Computed values

| Compound | Space group | System | Functional | Remark | Result | experiment |
|---|---|---|---|---|---|---|
| CsCl-type CsBr | Pm-3m | Se substituting for Br, 1 in 16 | DFT-PBEsol | - | net spin moment of the cell 1 μB; largest spin moment on one atom 0.336 μB | - |
| PtGe2 | Pnnm | neutral Pt self-interstitial, supercell size: 24 atoms | DFT-r2SCAN | - | largest shift of a host atom 0.569 Å | - |
| In5N2As3(11-20) slab | R3m | 7.9 Å thick layer | DFT-PBEsol | - | electron affinity 4.51 eV | - |
| Cr3Ge2 | P-6m2 | Ga dopant on a Ge site (3-fold site), 1 out of 12 | DFT-PBEsol | - | substitution energy 0.17 eV | - |
| Ni | Fm-3m | substitutional Al, 1 out of 27 | DFT-PBEsol | doubtful | net spin moment of the cell 14.68 μB | - |
| NaYAsBr(11-20) slab | R3m | 4.1 Å thick layer | r2SCAN+rVV10 | - | calculated smallest direct gap 1.894 eV | - |
| AgI-IV | - | freestanding sheet, 1L | r2SCAN+rVV10 | - | calculated smallest direct gap 2.427 eV | bulk AgI (P63mc): band gap 2.8 eV |
| Sc3Al2N5(110) slab | I4/mmm | 8.7 Å thick layer | DFT-PBEsol | - | surface energy 1.14 J/m² | - |
| Sn3S2Se | P-3m1 | neutral Se interstitial, 24-atom cell, from the pure elements | DFT-PBEsol | doubtful | defect formation energy 3.00 eV | - |
| NaCl-type SrS | - | N dopant on a S site, 1 out of 16 | DFT-HSE06 | - | calculated gap between filled and empty levels 2.065 eV; net spin moment of the cell 1 μB; largest spin moment on one atom 0.556 μB | - |
| HfZr2AlC4 | Pmmm | - | DFT-r2SCAN | - | density of states within about 0.4 eV of the Fermi level 0.358 states/eV per atom | - |
| La2PbS4 | I-42d | Au dopant on a Pb site, 1 out of 4 | WC | doubtful: it includes the strain energy of another functional's geometry | substitution energy 2.54 eV | - |
| TiVMo6N8 | P-3m1 | - | DFT-PBEsol | doubtful: the cell and its end members may not have kept one structure | energy of mixing from TiMo3N4 and VMo3N4 in the P63/mmc structure -0.445 meV/atom | - |
| GaAl2(001) slab | I4/mmm | 17.6 Å thick layer | PET-OMat-S (machine-learned potential) | - | surface energy 0.84 J/m² | - |
| chloromagnesite (MgCl2) | - | - | HSE06@PBE | - | calculated smallest direct gap 6.933 eV | band gap 7.5 eV (estimated from Cl K X-ray emission and absorption spectra) |
| GeBiSbTe4 | - | neutral Bi-on-Te antisite (next to 3 Bi) in a sheet, 28-atom cell | DFT-PBEsol | - | height between the outermost atoms 11.24 Å; mean outward shift of the defect site's first shell of neighbours -0.103 Å; largest shift of a host atom 0.114 Å | - |